Task: estimate the HSE06 hybrid DFT result for Ti$_{15}$VO$_{24}$ (space group P1, no. 1).
Answer: crystal density 4.50 g/cm³ and energy relative to competing phases 23 meV/atom

Task: estimate the r2SCAN meta-GGA result for Sc$_{5}$Si$_{2}$Te$_{2}$ (space group Cmce, no. 64) (NSP calculation).
Answer: shear modulus 48.7 GPa and Young modulus 120 GPa

Task: estimate the derived from r2SCAN and from diffusion Monte Carlo on cohesion (with LDA's fixed nodes) result for BaO$_{3}$ (space group Aea2, no. 41).
Answer: DMC cohesive energy density 0.236 eV/Å³

Task: estimate the r2SCAN+rVV10 result for MnP-type ZrTe.
Answer: V/N 24.5 Å³/atom
In the lab, it shows a volume of 24.20 Å³/atom (293 K, diffraction).